First-principles data

compound	symmetry	system	functional	atomic volume [Å3/atom]	expt.
monoclinic NaCu$_3$Se$_2$	C2/m	-	HSE06	18.8	-
triclinic ScTe$_5$	P$\bar{1}$	-	r2SCAN	33.6	-
orthorhombic KAgCO$_3$ (silver potassium carbonate)	Ibca	-	r2SCAN+rVV10	13.9	volume = 14.58 Å³/atom (293 K, diffraction)
RbHI2	I4/mcm	-	r2SCAN	38.2	-
tetragonal CaPd$_4$Ge$_2$	P4$_2$/mnm	-	r2SCAN	17.2	-
double perovskite Sr$_2$ZnTeO$_6$	I4/m	-	r2SCAN+U	12.6	-
TlSe-type InGaTe$_2$	-	-	r2SCAN+rVV10	29.8	-
TiCrAs	P-62m	-	r2SCAN	14.9	-
LaBi	Fm-3m	no spin	r2SCAN	37.0	-
orthorhombic CdBeS$_2$	Pna2$_1$	-	r2SCANh	19.1	-
cubic AgTe$_3$	Im$\bar{3}$m	-	r2SCAN+rVV10	28.0	AgTe3 (R3m): volume = 28.44 Å³/atom (diffraction)
monoclinic HfTi$_5$N$_5$	Cm	-	r2SCAN	10.7	-
orthorhombic YGe$_2$	Cmcm	-	r2SCAN	21.5	-
trigonal SnSiO$_4$	P3$_1$21	-	r2SCAN	14.5	-
tetragonal Sc$_2$MgZn$_3$	P4/mmm	-	r2SCAN	18.1	-
monoclinic TmMoO$_4$	C2/c	-	r2SCAN	11.7	-
orthorhombic Ti$_3$AlO	Cmcm	-	r2SCAN	13.7	-
trigonal VCrAlC	P$\bar{3}$m1	-	r2SCAN	11.6	-
tetragonal Ag$_2$CuAsSe$_4$	I$\bar{4}$	-	r2SCAN+rVV10	23.9	-
orthorhombic Ca$_3$Cu$_4$Sn$_4$	Immm	-	r2SCAN	21.4	-
NdRe2Ge2	C2/m	-	r2SCAN	19.0	-
tetragonal Ag$_2$InGaS$_4$	I$\bar{4}$2m	-	HSE06	23.2	-
delafossite copper(I) ferrite	-	-	r2SCAN+U	11.4	volume = 11.41 Å³/atom (diffraction)
tetragonal Fe$_4$Al$_3$	I4/mmm	-	r2SCAN	12.7	-